Calculated properties

- Li2SCl6 (P42/mnm): HSE theoretical band gap Eg 2.9 eV
- inverse Heusler RhFe2Si, double counting: fixed, kelvin: 1200: PBEsol+DMFT at 1200 K with a fixed double counting, paramagnetic DMFT gap in the paramagnetic phase 0.0 eV, largest screened local moment along one axis from paramagnetic DMFT 2.6 μB, maximum instantaneous local moment along a single axis (DMFT) 2.82 μB
- brannerite-type MgV2O6 (C2/m): r2SCAN+rVV10 V/N 11 Å^3/atom; vs expt.: volume = 11.28 Å³/atom (diffraction)
- tetragonal ScSrLiAs2 (I-4m2, No. 119): r²SCAN magnetization M 0.0 μB/atom
- cubic Na3PSe4 (P-43m, No. 215): HSEsol theoretical minimum direct energy gap 3.63 eV, crystallographic density Dx 1.95 g/cm3, formation energy with respect to competing phases 48 meV per atom
- hexagonal PtLaAs (P-6m2, No. 187): r2SCAN+rVV10 V/N 22 Å^3/atom
- Mn2Fe3VO8 (C2/m), element: Mn: PBEsol+U+V (U and V by linear response) maximum atomic moment m_max within PBEsol+U+V 4.14 μB
- tetragonal FeO2H2Cl (P-421m, No. 113): r²SCAN largest altermagnetic band splitting 0.27 eV, mean altermagnetic spin-splitting energy ⟨ΔE⟩ 0.036 eV, energy by which the lowest altermagnetic ordering is favored over its best non-AM competitor 2.2 meV per magnetic atom
- orthorhombic TiCsBr3 (Cmcm, No. 63): r²SCAN enthalpy of formation -1.7 eV per atom
- tetragonal ordered Na0.25Li0.75Cl (I-42m, No. 121): HSE magnetization M 0.0 μB/atom
- tetragonal GaMnPt2: GGA-PBE magnetization M 1.0 μB/atom
- orthorhombic CoAsS (Pmn21, No. 31): r²SCAN crystallographic density Dx 6.25 g/cm3, formation energy with respect to competing phases -68 meV per atom, atomization energy per atom 4.00 eV per atom; vs expt.: CoAsS (cobaltite, Pca21): density = 6.33 g/cm³ (from specific gravity)
- orthorhombic RhRuH6 (Imm2, No. 44), ISPIN = 1: r²SCAN crystallographic density Dx 6.54 g/cm3, D(EF) 0.425 per eV per atom
- rock-salt PbTe: r²SCAN enthalpy of formation -0.5 eV per atom; vs expt.: formation enthalpy = -70.8 kJ/mol (cubic)
- orthorhombic NpCuCsSe2S (Cmcm, No. 63): r²SCAN magnetization M 0.5 μB/atom
- tetragonal V4ScC4 (I4/m, No. 87): GGA-PBEsol magnetization M 0.0 μB/atom